{"formula": "calcium oxide", "lab value": "longitudinal speed of sound = 8.12 km/s (298 K), transverse speed of sound = 4.88 km/s (rock salt, polycrystal), Debye temperature = 648 K (from elastic constants at 80-270 K)", "xc": "rigid-ion Morse (force field)", "longitudinal speed of sound in a polycrystal [km/s]": 7.797, "transverse speed of sound in a polycrystal [km/s]": 4.389, "elastic Debye temperature [K]": 608.9}
{"formula": "MgAlSi", "sg": "P4/nmm", "case": "on the lattice of NaAlSi", "xc": "DFT-PBEsol", "bulk modulus [GPa]": 29}
{"formula": "HgCd2STe2", "sg": "#44", "case": "-0.8% uniaxial strain along [001]", "xc": "DFT (LDA)", "energy relative to the unstrained cell [meV/atom]": 0.144, "uniaxial stress, positive in tension [GPa]": -0.192}
{"formula": "rutile tin dioxide", "sg": "#136", "case": "+2.4% biaxial strain in the (110) plane, other dimensions held", "lab value": "unstrained SnO2 (P42/mnm): band gap = 3.62 eV (300 K)", "xc": "GW (G₀W₀@PBE)", "calculated band gap [eV]": 1.50}
{"formula": "AgPtMo2", "sg": "#25", "xc": "PET-OMAD-S (machine-learned potential)", "remark": "without LO-TO splitting", "highest zone-center phonon frequency [cm⁻¹]": 238}
{"formula": "SnGeSe2", "sg": "#129", "xc": "WC", "remark": "doubtful: it includes the strain energy of another functional's geometry", "formation energy [eV per atom]": -0.14}
{"formula": "Al2B2N3Sb", "sg": "#187", "xc": "HSEsol", "calculated band gap [eV]": 0.00}
{"formula": "cuprostibite (dicopper antimonide)", "case": "-0.5% uniaxial strain along [110]", "lab value": "unstrained Cu2Sb (P4/nmm): volume = 16.28 Å³/atom (diffraction)", "xc": "DFT-PBEsol", "volume [Å³ per atom]": 15.8}
{"formula": "Mg2Ca2OF6", "sg": "#59", "xc": "SevenNet-l3i5 (machine-learned potential)", "volume [Å³ per atom]": 12.9}
{"formula": "wurtzite zinc selenide", "case": "+3% biaxial strain in the (0001) plane", "lab value": "unstrained ZnSe (F-43m): electron mass = 0.16 m_e (zone-centre band edge, estimated for 0 K)", "xc": "GLLB-SC", "mean electron effective mass [electron masses]": 0.11}
{"formula": "ScGe2SbTe5", "sg": "P3m1", "case": "-1.5% biaxial strain in the (0001) plane", "xc": "rev-vdW-DF2", "lattice constant a [Å]": 4.151, "lattice constant c [Å]": 17.27, "density [g/cm³]": 6.122, "mean distance to the nearest neighbour [Å]": 2.916, "shortest distance from Ge to its first shell of neighbours [Å]": 2.889, "longest distance from Ge to its first shell of neighbours [Å]": 3.078}
{"formula": "AlInO3", "sg": "#161", "xc": "DFT-PBE", "calculated smallest direct gap [eV]": 2.308}